DD-r²SCANH with spin-orbit coupling predicts that YBiAsCl3 (P-3) has a difference between the lowest direct and fundamental band gaps (E_dir − E_g) in DD-r2SCANH of 0.22 eV.
r²SCAN+rVV10 predicts that GdCrAs30Te16Se32 (Cm) has a theoretical density of 5.61 g/cc, a formation energy with respect to competing phases of 18 meV per atom and a cohesive energy per atom of 2.99 eV/atom.
r²SCAN+rVV10 gives yttrium sesquitelluride (Y2Te3) (Fddd) an elastic shear modulus of 23 GPa and a modulus of elasticity of 57 GPa.
r2SCAN predicts that a (001)-oriented surface of Co-Ni-Pt compound Co2Ni3Pt9 (P2/m) has a molecular H2O adsorption energy (DFT, r2SCAN) of -0.23 eV.
r2SCAN gives the Co-Zn compound Co2Zn11 (I-43m) an incompressibility of 115 GPa.
r2SCAN gives Al2Si34C35O (Amm2) a theoretical density of 3.21 g/cc, a formation energy with respect to competing phases of 25 meV per atom and a cohesive energy per atom of 6.39 eV/atom.
HSE06 gives LaMnSi (Pnma) (remark: the magnetic order is undecided) a magnetic moment per atom of 0.0 μB/atom. Measurements on LaMnSi (PbFCl type, P4/nmm) find a saturation moment per atom of 0.08 μB.
r2SCAN gives a (321)-oriented surface of tungsten germanide (W5Ge3) (I4/mcm) a specific surface energy of 1.7 J/m².
r²SCAN+rVV10 predicts that α-AgGaO2 (R-3m) has an elastic shear modulus of 48 GPa and a modulus of elasticity of 132 GPa.
r2SCAN predicts that Li2ScO2F (Pmmn) has a magnetic moment per atom of 0.0 μB/atom.
r2SCAN gives iron aluminum silicide (Fe13Al4Si9) (P4/m) (remark: the magnetic order is undecided) a maximum atomic magnetic moment μ_max of 1.07 μ_B, a saturation magnetisation μ_0M_s of 0.04 T, an abs((N_↑ − N_↓)/(N_↑ + N_↓)) at E_F of 25 % and a ferromagnetic stabilization energy relative to the lowest competing magnetic order of 0.0 meV per magnetic atom.
r2SCAN gives a neutral Zn vacancy in kesterite Cu2ZnSiS4 (I-4) a change in net magnetic moment per vacancy of 1.58 μ_B.
r2SCAN predicts that a (11-20)-oriented surface of LuScZrWRu4 (R3m) has an electron work function of 4.1 eV.
RPBE gives La2N3H3 (C2/m) (compare: mixture) a RPBE equilibrium volume of 15.24 A^3/atom and a RPBE formation energy of -0.734 eV/atom.
PBEsol predicts that a (20-9)-oriented surface of titanium oxide (Ti10O19) (C2/m) has an electron work function of 4.3 eV.
HSE06 predicts that manganese iron aluminum silicide (MnFeAl3Si) (Amm2) has a calculated min. direct gap of 0.21 eV.
LDA gives lanthanum copper phosphide (LaCu4P2) (R-3m) an elastic shear modulus of 42 GPa and a modulus of elasticity of 115 GPa.
r2SCAN predicts that a (001)-oriented surface of thallium nickelate (TlNiO3) (Pnma) has an electron work function of 6.1 eV.
r2SCAN gives a (201)-oriented surface of beryllium aluminum fluoride (BeAlF5) (P4/n) a specific surface energy of 0.8 J/m².
HSE06 predicts that barium bismuth indium sulfide (Ba2BiInS5) (Cmc2_1) has a calculated VBM–CBM gap of 2.3 eV. Measurements on it find a band gap of 1.55 eV (UV-vis-NIR optical absorption).
HSE06 gives Ta2NbC3 (P63/mmc) a calculated VBM–CBM gap of 0.0 eV.
r2SCAN gives Sc3ZrP4 (P63/mmc) a calculated VBM–CBM gap of 0.0 eV.
r2SCAN gives Zr7O2N6 (P6_3/mmc) a volume per atom of 12 A^3/atom.
r²SCAN+rVV10 gives ZnInSbTe (Pmn2_1) a calculated VBM–CBM gap of 0.7 eV.